Computed values

Q: What does DFT (PBEsol) give for trigonal Sn$_2$Ag$_2$LaBa [#164]?
A: The V/N is 28 Å3/atom.

Task: estimate the DFT (PBEsol) result for monoclinic Li$_2$SrGeS$_2$Se$_2$ [#5].
Answer: V/N 22 Å3/atom

Experimentally, NiGe (Pnma) has a volume of 13.40 Å³/atom (diffraction).
Q: What does HSE06 hybrid DFT give for orthorhombic NiGe [#59]?
A: The V/N is 13 Å3/atom.

Task: estimate the optB88-vdW result for triclinic AlSn$_3$Ca$_2$ [#1].
Answer: V/N 28 Å3/atom

Task: estimate the rVV10 result for rhombohedral Bi$_2$SrO$_4$ [#166].
Answer: V/N 20 Å3/atom

Experimentally, As4S3 (Pnma) at ambient pressure has a volume of 26.08 Å³/atom (diffraction).
Q: What does rVV10 give for rhombohedral As$_4$S$_3$ [#166] (1.5 GPa)?
A: The V/N is 21 Å3/atom.

Q: What does PET-OMat-S+D3(BJ) (machine-learned potential) give for Hg2Te2Se3S [Cm]?
A: The V/N is 26 Å3/atom.

Q: What does optB88-vdW give for LuAg2 [I4/mmm]?
A: The V/N is 21 Å3/atom.